crystal	space group	system	theory	remark	mean atomic volume [Å3/atom]	lab value
Ba3Sc2Cr2As2O5	I4/mmm	-	PBEsol	-	17	-
HfTa2VO8	C222, #21	under 12 GPa	r²SCAN	-	12	-
LaSmRh4Si4	Cmmm, #65	(010)-plane biaxial strain: -0.5%	CHGNet 0.3.0 (machine-learned potential)	-	17	-
WSeS	C2/m	-	rev-vdW-DF2	-	19	-
hexagonal close-packed lutetium	-	-	r²SCAN	-	29	volume 29.69 Å³/atom (diffraction)
AgAu3Sn	C2/c	-	HSE06	-	19	-
UN2O4Br4	P-1, #2	-	rVV10	-	22	-
SiC2N4	Pn-3m, #224	-	r2SCAN+rVV10	-	21	-
V4Pd	Fmmm	at 4 GPa	MEAM (force field)	-	14	-
In2Al3PAs4	Imm2, #44	(001)-plane biaxial strain: +3%	MACE-MPA-0+D3(BJ) (machine-learned potential)	-	25	-
KInBiH	P3m1, #156	-	LDA	-	27	-
Hg2Zn5S7	I-4m2, #119	(001)-plane biaxial strain: -2%	HSE06	-	21	-
C18H4Cl4As4S4	P-1, #2	-	rVV10	-	16	-
LaFe2Ga	P63/mmc, #194	-	LDA	doubtful	18	-
Zr4NbC5	I4/m, #87	-	SevenNet-l3i5 (machine-learned potential)	-	13	-
ordered Hf0.5Zr0.5O2	I41/a, #88	-	r²SCAN	-	11	-